r2SCAN run on triclinic ordered GaP0.625As0.375 (P1), germanium-for-arsenic substitution (site 3 of 3), substituted fraction x = 1/6 finished: cell parameter a = 3.884 Å, lattice parameter b = 8.788 Å, unit-cell parameter c = 10.36 Å, avg. dopant–NN distance (4 neighbors) = 2.423 Å, relative change in mean atomic volume = 0.057 %
PBEsol run on tetragonal Ru3IrNiAl5 (P4mm), iron-for-nickel substitution, substituted fraction x = 1/4 finished: cell parameter a = 2.972 Å, unit-cell parameter c = 14.65 Å, avg. dopant–NN distance (14 neighbors) = 2.699 Å, relative change in mean atomic volume = 0.023 %
r2SCAN+rVV10 run on rhombohedral SnAsTe3 (R3m) finished: cell parameter a = 4.125 Å, unit-cell parameter c = 30.50 Å, theoretical density = 6.391 g cm⁻³, mean nearest-neighbour (NN) spacing = 2.910 Å, mean spacing of neighbouring layers = 10.16 Å
r2SCAN run on triclinic FeRh2Se4 (P-1) finished: cell parameter a = 3.726 Å, lattice parameter b = 6.475 Å, unit-cell parameter c = 6.648 Å
r2SCAN run on Mg2Y3Al (P-3m1), Cd substituting for Mg, 1 in 12 finished: cell parameter a = 5.270 Å, unit-cell parameter c = 6.467 Å, avg. dopant–NN distance (14 neighbors) = 3.449 Å, relative change in mean atomic volume = -0.293 %
r2SCAN+rVV10 run on rhombohedral Sb2Te3 (R-3m), Ni substituting for Sb, 1 in 14 finished: cell parameter a = 4.240 Å, unit-cell parameter c = 30.78 Å, avg. dopant–NN distance (6 neighbors) = 2.787 Å, relative change in mean atomic volume = -2.604 %
r2SCAN run on orthorhombic ordered InP0.5As0.25Sb0.25 (Pmm2), oxygen-for-phosphorus substitution (site 3 of 3), substituted fraction x = 1/8 finished: cell parameter a = 4.306 Å, lattice parameter b = 17.29 Å, unit-cell parameter c = 6.014 Å, avg. dopant–NN distance (4 neighbors) = 2.301 Å, relative change in mean atomic volume = -2.210 %
PBEsol run on triclinic Sn6CGe5 (P1), silicon-for-germanium substitution (site 5 of 5), substituted fraction x = 1/10 finished: cell parameter a = 4.166 Å, lattice parameter b = 7.314 Å, unit-cell parameter c = 11.11 Å, avg. dopant–NN distance (4 neighbors) = 2.563 Å, relative change in mean atomic volume = -0.535 %
r2SCAN run on tetragonal Ir2Zn2Ga (P4/mbm), indium-for-zinc substitution, substituted fraction x = 1/12 finished: cell parameter a = 6.298 Å, unit-cell parameter c = 3.909 Å, avg. dopant–NN distance (15 neighbors) = 3.027 Å, relative change in mean atomic volume = 1.402 %
r2SCAN run on tetragonal Y4ZnSe3 (I4/mmm), phosphorus-for-selenium substitution (site 1 of 2), substituted fraction x = 1/12 finished: cell parameter a = 5.789 Å, unit-cell parameter c = 11.54 Å, avg. dopant–NN distance (6 neighbors) = 2.819 Å, relative change in mean atomic volume = -0.380 %
r2SCAN run on orthorhombic SrCu2O3 (Cmmm) finished: cell parameter a = 3.927 Å, lattice parameter b = 11.47 Å, unit-cell parameter c = 3.513 Å [experimental value: a = 3.93 Å (290 K, powder X-ray diffraction, on the paper's own axes)]
r2SCAN run on tetragonal SrGaSi (I4_1md), yttrium-for-strontium substitution, substituted fraction x = 1/10 finished: cell parameter a = 4.357 Å, unit-cell parameter c = 14.61 Å, avg. dopant–NN distance (12 neighbors) = 3.216 Å, relative change in mean atomic volume = -1.994 %
HSE06 run on orthorhombic SiO2 (Ibam), selenium-for-oxygen substitution (site 1 of 2), Se doping level: 8.33% finished: cell parameter a = 5.417 Å, lattice parameter b = 10.95 Å, unit-cell parameter c = 8.987 Å, avg. dopant–NN distance (2 neighbors) = 2.213 Å, relative change in mean atomic volume = 8.783 %
r2SCAN run on tetragonal IrIn5 (I4/mcm) finished: cell parameter a = 7.167 Å, unit-cell parameter c = 10.62 Å
r2SCAN run on Hf5Co2Pt (Fmmm), Ir substituting for Co, 1 in 8 finished: cell parameter a = 9.068 Å, lattice parameter b = 9.781 Å, unit-cell parameter c = 13.11 Å, avg. dopant–NN distance (9 neighbors) = 2.733 Å, relative change in mean atomic volume = 1.153 %
PBEsol run on monoclinic InGa2B2Sb5 (Cm) finished: cell parameter a = 7.096 Å, lattice parameter b = 4.097 Å, unit-cell parameter c = 17.44 Å
r2SCAN run on tetragonal Sr2MgIr4Ge3 (P-4m2) finished: cell parameter a = 4.227 Å, unit-cell parameter c = 10.61 Å
r2SCAN run on tetragonal Sc2GeSe4 (I4_1/amd), aluminum-for-germanium substitution, substituted fraction x = 1/4 finished: cell parameter a = 7.918 Å, unit-cell parameter c = 11.27 Å, avg. dopant–NN distance (4 neighbors) = 2.450 Å, relative change in mean atomic volume = -2.248 %
PBEsol run on Y2IrGe, (010) film, roughly 8 angstroms thick, using the ordered phase's crystallographic axes finished: cell parameter a = 5.735 Å, lattice parameter b = 7.908 Å, mean nearest-neighbour (NN) spacing = 2.657 Å, thickness excluding van der Waals radii = 6.349 Å
r2SCAN run on VTaNbC3 (P3m1), Hf substituting for V (site 1 of 2), 25% Hf finished: cell parameter a = 3.131 Å, unit-cell parameter c = 15.18 Å, avg. dopant–NN distance (6 neighbors) = 2.272 Å, relative change in mean atomic volume = 2.640 %
r2SCAN run on trigonal Ti3Cr3CN5 (P3m1), phosphorus-for-nitrogen substitution (site 1 of 5), substituted fraction x = 1/20 (remark: not the ground state) finished: cell parameter a = 3.014 Å, unit-cell parameter c = 14.63 Å, avg. dopant–NN distance (6 neighbors) = 2.281 Å, relative change in mean atomic volume = 2.519 %
r2SCAN run on trigonal TaGe2 (P3_212), silicon-for-germanium substitution, substituted fraction x = 1/18 finished: cell parameter a = 4.961 Å, unit-cell parameter c = 6.734 Å, avg. dopant–NN distance (10 neighbors) = 2.757 Å, relative change in mean atomic volume = -0.573 %
HSE06 run on orthorhombic ordered Sr0.75Ca0.25S (Cmmm), tellurium-for-sulfur substitution (next to 1 Ca and 5 Sr), substituted fraction x = 1/16 finished: cell parameter a = 8.493 Å, lattice parameter b = 11.99 Å, unit-cell parameter c = 4.244 Å, avg. dopant–NN distance (6 neighbors) = 3.135 Å, relative change in mean atomic volume = 2.280 %
r2SCAN run on orthorhombic Ti5Ru6As (Immm) finished: cell parameter a = 4.311 Å, lattice parameter b = 6.098 Å, unit-cell parameter c = 12.97 Å, theoretical density = 8.970 g cm⁻³, mean nearest-neighbour (NN) spacing = 2.634 Å, shortest interatomic distance = 2.632 Å